First-principles data

Crystal	Symmetry	System	Theory	Remark	Result	experimental value
Mg₃Pb₅S₇Se	R3m, No. 160	+0.8% biaxial strain in the (0001) plane	PBEsol	doubtful: the gap is so narrow that the bands may be crossed or inverted	calculated minimum vertical band gap 0.531 eV	-
MgPb₃	Pm-3m, No. 221	-	MACE-MPA-0 (machine-learned potential)	-	V/N 29 Å³/atom	-
SnC	P3m1	-	PBEsol	-	volumetric mass density 6.814 g/cm³; mean NN distance 2.178 Å; lattice parameter along the a axis 3.557 Å; unit-cell edge length c 14.54 Å; average Sn-site bond length (4 nearest neighbors) 2.179 Å	-
CaBi2SnO6	R-3	-	PBE	-	frequency of the lowest Γ-point optical mode (negative values denote imaginary frequencies) 88.59 1/cm	-
SiO2	P6222	+3% uniaxial strain along [1-100]	PBEsol	-	lattice parameter along the a axis 5.218 Å; unit-cell edge length c 5.497 Å; volumetric mass density 2.349 g/cm³; mean NN distance 1.628 Å; smallest first-neighbour distance of silicon 1.625 Å; d_max from Si to its first coordination shell 1.631 Å	unstrained SiO2 (high quartz (hexagonal), P6222): a = 5.01, c = 5.47 Å (high-temperature form); unstrained SiO2 (β-quartz, P6222): density 2.53 g/cm³ (high-temperature form)
MgGeN2	P3m1	-0.5% biaxial strain in the (0001) plane	HSE03	-	calculated energy gap 1.1 eV	MgGeN2 (Pna21): band gap 4.28 eV (film, optical transmittance)
rutile SnO₂	P4₂/mnm, No. 136	+3.6% biaxial strain in the (001) plane	PET-OMat-S+D3(BJ) (machine-learned potential)	without LO-TO splitting	top zone-centre optical mode 664 1/cm	unstrained SnO2 (rutile, P42/mnm): highest zone-centre phonon 782 cm⁻¹ (single crystal, B2g, Raman active)
ordered W₁.₅Mo₀.₅IrCu	Pm, No. 6	+1.5% biaxial strain in the (010) plane	PBEsol	-	density of states within about 0.2 eV of the Fermi energy 0.732 states/eV per atom; ΔE vs. the undeformed cell 10.46 meV atom⁻¹; mean in-plane stress σ∥ (positive = tensile) 7.762 GPa	-